First-principles data

compound, space group, case, method, remark, result, experiment
CsCdF₂I, Pmmm, -0.5% biaxial strain in the (001) plane, PET-OMat-S (machine-learned potential), -, strain energy Es 0.245 meV per atom; average of the two in-plane principal stresses (tension taken as positive) -0.285 GPa, -
Ta₂O₅ (ditantalum pentoxide), Pmm2, -3.6% uniaxial strain along [010], PBEsol, -, longest O–neighbour distance in the first coordination sphere 2.130 angstrom; average lateral strain 0.803 %, -
ZrPtSi, F4̄3m, -, GW (G0W0 from PBE), -, computed minimum direct band gap 2.508 eV, -
TlCl, Fm-3m, -, PBE, -, atomic volume 34.6 Å3/atom, TlCl (Pm-3m): volume = 29.68 Å³/atom (diffraction)
WS3, Pm-3m, -, PBE, doubtful: it includes the strain energy of another functional's geometry, ΔE relative to P4/nmm 83.34 meV per atom, -
cubic gallium mononitride, -, -, PBEsol, -, directional harmonic mean hole mass ⟨1/mh*⟩⁻¹ 0.353 m_e; shear modulus (VRH average) 106.9 GPa; aggregate Young's modulus Y (VRH) 269.7 GPa; single-crystal elastic constant C11 271.1 GPa; single-crystal elastic constant C12 146.9 GPa, "C11 = 285 GPa (4.7 K, picosecond acoustics); GaN (F-43m): Young's modulus = 293 GPa (film, Berkovich nanoindentation), C12 = 149 GPa (film, 515 nm, 295 K, surface Brillouin scattering); GaN (P63mc): shear modulus = 120 GPa (isotropic average); GaN (wurtzite, P63mc): hole mass = 0.8 m_e (approximate)"
Co₂PdSi₆, Immm, -, MACE-MPA-0 (machine-learned potential), -, lowest q = 0 optical phonon frequency ν_opt (minus sign if imaginary) 88.75 cm-1, -
Ba3SrO4, Pm-3m, +4.5% uniaxial strain along [001], rigid-ion Morse (force field), -, atomic volume 20.6 Å3/atom, -
VAlB₄, Pmmm, -, MACE-MPA-0 (machine-learned potential), -, lowest q = 0 optical phonon frequency ν_opt (minus sign if imaginary) 158.6 cm-1, -
InGa2P3, I-4m2, -, MACE-MPA-0 (machine-learned potential), -, atomic volume 22.8 Å3/atom, -
SnSi2O6, C2, -0.5% uniaxial strain along [100], PBE0@PBE, -, computed bandgap energy 5.84 eV, -
Bi2InSbTe6, R3m, -1.2% biaxial strain in the (0001) plane, PBE+D3(BJ), -, a 4.275 angstrom; c 60.32 angstrom; mass per unit volume 7.412 g/cm3; nearest-neighbor distance averaged over all atoms 3.030 angstrom; shortest Te–X distance (X in the first shell) 2.902 angstrom; longest Te–neighbour distance in the first coordination sphere 3.236 angstrom, -
Bi₂Te₃ (dibismuth tritelluride), -, isolated sheet, PBEsol+D3, -, ionization energy 5.38 eV, -
Mn2SSe, P-6m2, at 10 GPa, r²SCAN, doubtful: the result may owe much to the strain of another method's geometry, computed bandgap energy 0.00 eV, -
Zr₃Si₃N₈, Imm2, -, PET-MAD-S 1.6 (machine-learned potential), -, atomic volume 11.7 Å3/atom, -
Mg₂Zn₃S₄Se, R3m, on the lattice of Cd2Zn3S4Se, HSEsol, -, computed minimum direct band gap 2.599 eV, -
Y₂Sc₂InN₅, R3m, -, MACE-MPA-0 (machine-learned potential), -, formation energy per atom -1.38 eV per atom, -
TlGaSeTe, Fmmm, +2% uniaxial strain along [100], HSE06@PBE, -, computed minimum direct band gap 0.904 eV, -
Ge₃SO₆, Cmcm, -, LDA, -, formation energy per atom -1.35 eV per atom, -
PtCoNi₂B₂, Fmm2, on the lattice of MnCoNi2B2, PBE, -, density of states within about 0.2 eV of the Fermi energy 0.580 states/eV per atom; spin polarisation in the vicinity of the Fermi level 2.29 %; largest local magnetic moment (spin contribution) 0.680 Bohr magnetons, -
LaTi₂S₄I, P4/mmm, -, PBE, -, lowest q = 0 optical phonon frequency ν_opt (minus sign if imaginary) 38.00 cm-1, -
CaVAsO₆, Cm, -1% biaxial strain in the (001) plane, LDA, doubtful, electron effective mass m* 4.21 m_e, -
InGa2AlSe6, R3, -0.8% biaxial strain in the (0001) plane, optB88-vdW, doubtful, density of states within about 0.2 eV of the Fermi energy 0.012 states/eV per atom, -
CsCuSnN2, P-4m2, -, PET-OMat-S (machine-learned potential), -, lowest q = 0 optical phonon frequency ν_opt (minus sign if imaginary) -44.40 cm-1, -
HfTiSe4, -, "sheet, +2.25% biaxial strain in its plane", CHGNet 0.3.0 (machine-learned potential), -, strain energy Es 3.735 meV per atom; avg. in-plane σ2D (tension > 0) 0.672 N/m, -
ScV, R3̄m, -, PBEsol, doubtful, total density of states (TDOS) at EF 1.457 states/eV per atom; avg. Fermi velocity vF 3.251 10⁵ m/s, -
RuAl₂, I4/mmm, at 8 GPa, PBE, -, ΔV/V -4.235 %, -
VAsBr, Cmmm, -, r²SCAN, doubtful: it includes the strain energy of another functional's geometry, formation energy per atom -0.46 eV per atom, -
TiSe₂ (titanium(IV) selenide), -, isolated sheet, WC, without LO-TO splitting, highest phonon wavenumber at q = 0 (without LO–TO splitting) 298 cm-1, -
hexagonal diamond elemental silicon, P6₃/mmc, -, r²SCAN, -, atomic volume 20.2 Å3/atom, "Si (Fd-3m): volume = 20.02 Å³/atom (298 K, diffraction)"
Sr₂ZrRuO₆, Pmm2, -, MACE-MPA-0 (machine-learned potential), without LO-TO splitting, highest phonon wavenumber at q = 0 (without LO–TO splitting) 713 cm-1, -
Al₃In, I4/mmm, +1% biaxial strain in the (001) plane, PBEsol, -, a 4.273 angstrom, -